{"compound": "hexagonal CaLa2HfO6", "space_group": "P-6m2", "method": "AM05", "calculated band gap [eV]": 0.6}
{"compound": "Ti3AuIn2", "space_group": "P4/mmm", "system": "+1.5% biaxial strain in the (001) plane", "method": "rMS-RPBEl", "calculated band gap [eV]": 0.0}
{"compound": "NbCo3NiAg", "space_group": "R3m", "system": "at 4 GPa", "method": "HSE06", "calculated band gap [eV]": 0.0}
{"compound": "orthorhombic LaTaO4 (lanthanum tantalate)", "space_group": "Pbca", "system": "(001) biaxial strain, ε∥ = +2.4%, ε⊥ = 0", "method": "HSE06", "calculated band gap [eV]": 4.5}
{"compound": "rock-salt NbC", "space_group": "Fm-3m", "system": "+1.6% biaxial strain in the (110) plane, other dimensions held", "method": "SCAN", "calculated band gap [eV]": 0.0, "experiment": "unstrained NbC (Fm-3m): band gap 0 eV (a metal, no gap)"}
{"compound": "MoMnAs", "space_group": "F-43m", "method": "HSE06", "remark": "doubtful: so small a gap may close between the k-points", "calculated band gap [eV]": 0.1}
{"compound": "monoclinic La4BiAs2Te", "space_group": "P2/m", "method": "PBEsol", "calculated band gap [eV]": 0.0}
{"compound": "monoclinic CI3F3Si", "space_group": "C2/m", "method": "rVV10", "calculated band gap [eV]": 2.4}
{"compound": "In2O (indium suboxide)", "system": "sheet", "method": "PBEsol+SOC", "calculated band gap [eV]": 0.0}
{"compound": "Li3LuAs2", "space_group": "P-3m1", "method": "HSE06", "calculated band gap [eV]": 0.7}
{"compound": "monoclinic Ga4SbAs3", "space_group": "Pm", "method": "HSE06", "calculated band gap [eV]": 0.5, "experiment": "GaAs0.75Sb0.25 (alloy, F-43m): band gap 1.08 eV (film, 300 K, photoemission)"}
{"compound": "Cu2ZnGeTe4", "space_group": "Fmm2", "method": "HSE12s", "calculated band gap [eV]": 0.4}
{"compound": "Sc3GaAl4N8", "space_group": "Cm", "method": "GW (G0W0 from r²SCAN)", "calculated band gap [eV]": 4.5}
{"compound": "rhombohedral InGeTe3", "space_group": "R-3", "system": "(0001) biaxial strain, ε∥ = -4.5%, ε⊥ = 0", "method": "rev-vdW-DF2", "calculated band gap [eV]": 0.0}
{"compound": "tetragonal PbSnZnTe3", "space_group": "I4mm", "method": "HSE06", "calculated band gap [eV]": 0.0}
{"compound": "monoclinic C8H7AsO2", "space_group": "P2_1", "method": "PBE0+SOC", "calculated band gap [eV]": 4.3}